Simulation summary

formula, symmetry, case, functional, remark, result, observed
monoclinic C₁₀H₆B₂F₄N₄, "C2/m, monoclinic", -, HSE06+D3, -, average volume per atom 10.5 Å^3/atom, "volume 10.73 Å³/atom (150 K, diffraction)"
orthorhombic Mg₂Pt₄B, "Cmmm, orthorhombic", at 12 gigapascals, HSE06, -, calculated band gap E_g 0.00 eV, -
tetragonal La₃Mg₄Sc, "P4/mmm, tetragonal", -, HSEsol, -, calculated band gap E_g 0.00 eV, -
tetragonal Ru₄Ni₅, "I4/mmm, tetragonal", constrained to the Ru₄Ir₅ lattice, r2SCAN, -, stiffness matrix element C13 42.43 GPa; stiffness matrix element C33 136.6 GPa; stiffness matrix element C44 90.05 GPa; maximum atom-resolved spin moment 0.891 μB; Poisson's ratio (Hill) 0.181; polycrystalline P-wave velocity 4.342 km/s, -
orthorhombic CrAg₅, "Cmmm, orthorhombic", -, MS-PBEl, -, calculated band gap E_g 0.00 eV, -
tetragonal Mn₄Co₃Ni, "I4/mmm, tetragonal", -, MACE-MPA-0 (machine-learned potential), -, formation energy -0.05 eV per atom, -
orthorhombic HfMoW₂Si₄, "Pmmm, orthorhombic", -, PET-OMat-S (machine-learned potential), -, softest optical mode frequency at q = 0 (negative if unstable) -157.4 cm^-1, -
cubic S, "Pm-3m, cubic", -, LDA, -, average volume per atom 16.4 Å^3/atom, "S (Fddd): volume 25.76 Å³/atom (298 K, diffraction)"
monoclinic CaS₂, "C2/c, monoclinic", -, HSE06, -, calculated band gap E_g 2.39 eV, -
KAuSe2O8, P-1, -, WC, doubtful, harmonic mean of the directional hole effective masses 4.244 m0, -
orthorhombic Zr₂TiCo₂Si₃, "Cmc2₁, orthorhombic", (001) in-plane biaxial strain of +2%, HISS, -, calculated band gap E_g 0.00 eV, -
hexagonal HfSSe, "P6₃mc, hexagonal", -, r2SCAN, -, harmonic mean of the directional hole effective masses 0.337 m0, -